Calculated properties

1. monoclinic C22I14 (space group C2/m): HSE06+D3 calculated smallest direct gap 2.139 eV
2. hexagonal LaFCl2 (space group P63/mmc), -0.8% (0001) biaxial strain: vdW-DF-C09 calculated smallest direct gap 4.142 eV
3. monoclinic Zn2Ba4PNAs2 (space group Pm), -1% (001) biaxial strain: HSE06 calculated smallest direct gap 1.141 eV
4. orthorhombic aluminum orthoniobate (space group Cmcm), at the lattice parameters of AlVO4: HSE06 calculated smallest direct gap 5.100 eV
5. monoclinic Zn2CdMgO4 (space group Pm), +2% (010) biaxial strain: WC calculated smallest direct gap 0.653 eV
6. hexagonal Ge3SiC4 (space group P-6m2), uniaxially strained by +2% along [11-20]: HSE06 calculated smallest direct gap 2.228 eV
7. BaLaFeSnO6 (space group Pc), spins alternating (001) planes: vdW-DF2 calculated smallest direct gap 0.683 eV
8. monoclinic TaBiBa2O6, uniaxially strained by +1.5% along [001], zero transverse strain: evGW0@PBEsol calculated smallest direct gap 3.599 eV, median energy of optical transitions 7.906 eV; vs experimental value: TaBiBa2O6 (R-3): band gap = 3.2 eV (film, 40 nm, optical absorption)